DFT results

Crystal	Symmetry	System	experiment	Functional	Theoretical band gap E<sub>g</sub> [eV]
BeZn4Se5	I-4m2	(100) surface, 5.9 Å film	-	PBE	1.83
Sb4 Se3 Te3(010) surface	C2/m	t<sub>film</sub> = 8.3 Å	bulk Sb2Se1.5Te1.5 (alloy): optical gap 0.09 eV (optical properties)	PBEsol	0.84
Bi2 Te3	R-3m	-	band gap 0.15 eV (tellurobismuthite)	HSE06@PBE	0.53
BeAlB	F-43m	(110) surface, 7.0 Å film	-	PBEsol	0.00
Mg1 O6 Zn5(100) surface	C2	t<sub>film</sub> = 14.5 Å	-	PBEsol	1.26
Ge2 Mg1 O6 Zn1	R3	-	-	PBE	2.72
Ge1 Hf2 N8 Si3	Pm	-	-	AM05	2.20
ZrSSe	P3m1	sheet, 5 layers	bulk ZrSSe (alloy, P-3m1): band gap 1.32 eV (optical absorption)	HSE06@PBE	1.28
Na1 S1 Sb1 Se1(11-20) surface	R3m	t<sub>film</sub> = 10.2 Å	-	HSE06@PBE	1.56
anatase TiO<sub>2</sub>(110) surface	-	t<sub>film</sub> = 6.7 Å	bulk TiO2 (anatase, I41/amd): band gap 3.2 eV (bulk)	PBE+U	2.82
Pb2Be2MgS5	C2/m	(100) surface, 6.4 Å film	-	PBE	0.77
As2 Ga6 P3 Sb1	C2	-	-	PBE0	1.94